First-principles data

compound; space group; case; functional; remark; electron affinity χ [eV]; lab value
CaAg₂SnS₄(1 0 0) surface; I4̄2m, no. 121; 12.2 Å film; optB88-vdW; -; 4.48; -
ordered Rb₀.₅Li₀.₅Cl(1 0 0) surface; Cmcm, no. 63; 8.2 Å film; HSEsol; -; 1.49; -
hexagonal diamond elemental silicon(101̄1) surface; -; 13.2 Å film, hydrogen-capped; TASK; -; 3.42; -
LaAgAsF; -; (100) film, about 8 Å thick (on the ordered crystal's own axes); r2SCAN; -; 3.65; -
IrPS₃Se; C2/m, no. 12; sheet, 1 layer; r²SCAN+D3(BJ); -; 4.21; -
ordered Mg₀.₂Hg₀.₄Zn₀.₄Te(112̄0) surface; R3m, no. 160; 8.9 Å film; AM05; -; 3.66; -
RbTlS(112̄0) surface; P3m1, no. 156; 6.4 Å film; HSE06; -; 2.05; -
InGa3N2As2; P3m1; (11-20) surface, 9.1 Å film; HSE03; -; 4.32; -
ordered GaSe₀.₅S₀.₅; Cm, no. 8; sheet, 2 layers; r²SCAN+D4; doubtful; 3.58; -
Sn₃Ge₄(1 0 0) surface; C2/m, no. 12; 14.1 Å film, hydrogen-capped; r2SCAN; -; 4.22; -
ordered Hf₀.₇₅Zr₀.₂₅S₂; -; sheet; mTASK; -; 4.61; -
AuAlS₂(0 0 1) surface; C2/c, no. 15; 5.8 Å film; r2SCAN; -; 3.65; -
Ag₅Te₂Se(1 1 0) surface; C2/c, no. 15; 8.7 Å film; r2SCAN; -; 5.30; -
β-indium(II) selenide; -; sheet, 2 layers; LDA; -; 4.73; InSe (layered, R3m): electron affinity = 4.45 eV (few layers)
Sb₆S₄Se₂Te₃; Cm, no. 8; sheet, 1 layer; rVV10; doubtful; 4.62; -
BaO3; Aea2; (010) surface, 10.7 Å film; r²SCAN+D3(BJ); -; 1.61; -
ordered ZnS₀.₈Te₀.₂(1 0 0) surface; I4̄, no. 82; 17.4 Å film; PBEsol; -; 4.15; -
SrZnOTe(1 0 0) surface; Cmc2₁, no. 36; 10.6 Å film; PBEsol; -; 2.76; -
Rb4KI5; I4/mmm; (001) surface, 18.1 Å film; N12; -; 1.52; -
BeCuGaSe3; Cm; (010) surface, 7.7 Å film; PBEsol+U; -; 3.71; -
Mg2Cd3SSe4; R3m; (11-20) surface, 8.4 Å film; HISS; -; 3.68; -
vacancy-ordered double perovskite K2TiCl6; Fm-3m; (111) surface, 22.5 Å film; PBEsol; -; 4.61; -
Sr₃PbTe₄(1 1 0) surface; P4/mmm, no. 123; 9.8 Å film; HSE06; -; 2.90; -
CdAlSbSe(112̄0) surface; R3m, no. 160; 6.5 Å film; mBEEF; -; 4.35; -
InBSb2; P3m1; (11-20) surface, 8.1 Å film; BEEF-vdW; -; 4.46; -
NaBeP(1 0 0) surface; P4/nmm, no. 129; 11.2 Å film; N12-SX; -; 1.78; -
KBH4; P42/nmc; (001) surface, 13.0 Å film; PBEsol+D3(BJ); -; 0.69; -
CaMg₅As₄(112̄0) surface; P3̄m1, no. 164; 4.3 Å film; PBEsol+D3(BJ); -; 3.45; -
MnTeMoO₆; -; sheet; HSE03; -; 4.69; -
In₂Ga₂N₃As(112̄0) surface; R3m, no. 160; 3.5 Å film; r²SCAN+D3(BJ)-ATM; -; 3.69; -
Ba₃ZnN₂O(1 1 0) surface; P4/mmm, no. 123; 14.4 Å film; PBEsol; -; 2.15; -
Sc₂Zr₂O₇(1 1 0) surface; C2/m, no. 12; 10.6 Å film; r²SCAN+rVV10; -; 2.64; -